Q: What does r2SCAN give for HfMnF₆ (P1̄)?
A: The net magnetic moment is 0.00 μB/atom.

Task: estimate the r2SCAN result for Pd₂Pt₂Co (I4mm).
Answer: net magnetic moment 0.65 μB/atom

Q: What does BLYP give for Pd₃V (R3̄m)?
A: The net magnetic moment is 0.34 μB/atom.

Task: estimate the optB88-vdW result for Ga₂ZnCoLa (I4̄m2).
Answer: net magnetic moment 0.24 μB/atom

Task: estimate the revTPSS result for Al₃Rh₂Mn (P4/mmm) (under biaxial strain of -1.5% in the (001) plane).
Answer: net magnetic moment 0.40 μB/atom

Task: estimate the optB86b-vdW result for FeCo2PdN (P4/mmm).
Answer: net magnetic moment 1.20 μB/atom

Q: What does LDA give for NiPtCo₂Cu₂ (P4/mmm)?
A: The net magnetic moment is 0.63 μB/atom.

Q: What does PBEsol+SOC give for AgEuTeF (P4/nmm)?
A: The net magnetic moment is 1.74 μB/atom.

Task: estimate the HSE06 result for CoPdAg2In (P3m1).
Answer: net magnetic moment 0.43 μB/atom

Task: estimate the HSE06 result for CrNiF₆ (R3̄) (in the NiMoF₆ lattice).
Answer: net magnetic moment 0.00 μB/atom

Q: What does HSE06 give for Heusler AlRh₂Mn?
A: The net magnetic moment is 1.18 μB/atom.

Q: What does BLYP give for Bi₃Co₄La₂As (Amm2)?
A: The net magnetic moment is 0.37 μB/atom.

Q: What does BLYP give for TiCrSi₂C₄ (P3m1)?
A: The net magnetic moment is 0.24 μB/atom.

Task: estimate the r²SCAN+rVV10 result for Cu₃LiNi₈ (P3̄m1).
Answer: net magnetic moment 0.41 μB/atom

Task: estimate the PBEsol result for Zn₄FeMn (P4/mmm) (-0.8% [100] uniaxial strain).
Answer: net magnetic moment 0.80 μB/atom

Task: estimate the PBEsol+U+SOC result for Heusler InPd₂Gd (under biaxial strain of +2% in the (001) plane).
Answer: net magnetic moment 1.80 μB/atom

Experimentally, Mn0.8Fe0.2Ge0.6 (alloy, P63/mcm) has a saturation moment per atom of 1.469 μB (saturation moment per metal atom).
Q: What does r2SCAN give for Mn₄FeGe₃ (P4/mmm)?
A: The net magnetic moment is 2.00 μB/atom.

Q: What does HSEsol give for NiGeO₃ (R3̄)?
A: The net magnetic moment is 0.40 μB/atom.

In experiments on unstrained GaFeCo2 (Fm-3m), the saturation moment per atom is 1.292 μB.
Task: estimate the LDA result for GaFeCo₂ (P4/mmm) (in the Co₂FeAl lattice).
Answer: net magnetic moment 1.18 μB/atom

Q: What does r²SCAN+rVV10 give for Ag₄Ru (R3̄m) (in the RuPt₄ lattice) (remark: doubtful)?
A: The net magnetic moment is 0.25 μB/atom.

Task: estimate the PBEsol+SOC result for MnCrCaP₂ (I4̄m2).
Answer: net magnetic moment 0.60 μB/atom

Measurements on unstrained NiPdF6 (LiSbF6 type, R-3) find a saturation moment per atom of 0.177 μB (4.2 K, magnetization vs 1/H).
Task: estimate the HSE06 result for NiPdF₆ (R3̄) (+1.5% shear, axes [0001] and [112̄0]).
Answer: net magnetic moment 0.25 μB/atom

Q: What does rMS-RPBEl give for Ni₂Cu₃Ru (P3m1)?
A: The net magnetic moment is 0.21 μB/atom.

Q: What does r2SCAN give for Mn4Fe2GeSi (P-4m2) (at 16 GPa) (remark: doubtful)?
A: The net magnetic moment is 0.50 μB/atom.

Measurements on FeV (Pm-3m) find a saturation moment per atom of 0.49 μB (CuZn type, 0 K, ordered state).
Q: What does LDA give for B2 FeV?
A: The net magnetic moment is 0.35 μB/atom.

Task: estimate the HSE06 result for MnInSn (I4mm).
Answer: net magnetic moment 1.40 μB/atom

Q: What does rVV10 give for MnAsSe4 (P-1)?
A: The net magnetic moment is 0.39 μB/atom.

Q: What does LDA give for Ni₂V (Cmcm)?
A: The net magnetic moment is 0.13 μB/atom.

Q: What does HSE06+D3(BJ) give for NiNO₂F₆ (Cmmm) (pressure: 1.5 GPa)?
A: The net magnetic moment is 0.10 μB/atom.

Q: What does LDA+SOC give for FeNaSe₂ (I4̄m2) (remark: not the ground state)?
A: The net magnetic moment is 0.11 μB/atom.

Q: What does r2SCAN give for Cu₂AuNi (R3m)?
A: The net magnetic moment is 0.10 μB/atom.

Q: What does r²SCAN+rVV10 give for ZrPdNiGa (F-43m) (on the lattice of ZrPdNiSn)?
A: The net magnetic moment is 0.00 μB/atom.